Calculated properties

Calculations on a two-dimensional structure of YbOBr (ytterbium oxybromide) (P4/nmm) (2-layer stack) with optB86b-vdW (remark: 4f levels left out) yield a theoretical energy gap of 4.38 eV.

With HSE, we obtain for a (110)-oriented NaKRbSb surface (F-43m) (8.6 Å slab) a theoretical energy gap of 0.67 eV.

Calculations on BiGaSn6 (P4/mmm) with GAM yield a theoretical energy gap of 0.00 eV.

With HSE, we obtain for the (001) surface of CsAgTeS3 (P21/c) (4.1 Å film) a theoretical energy gap of 1.39 eV. When bulk CsAgTeS3 (β-KAgTeS3 type) is measured, the band gap is 2.4 eV.

Calculations on a (110) film of Zr2FeIn (about 9 Å thick (on the ordered crystal's own axes), with Ga for the outermost In) with HSE yield a theoretical energy gap of 0.00 eV.

Calculations on AgAlTe2 (silver aluminum telluride) (P-4m2) with DFT-LDA yield a theoretical energy gap of 0.56 eV. When AgAlTe2 (I-42d) is measured, the band gap is 2.35 eV.

With GGA-PBEsol, we obtain for a (110)-oriented NiPt3 surface (Pmmm) (8.8 Å slab) a theoretical energy gap of 0.00 eV.

Calculations on a (100)-oriented Ni5Nb3Sb5 surface (C2) (9.2 Å slab) with HISS+SOC yield a theoretical energy gap of 0.00 eV.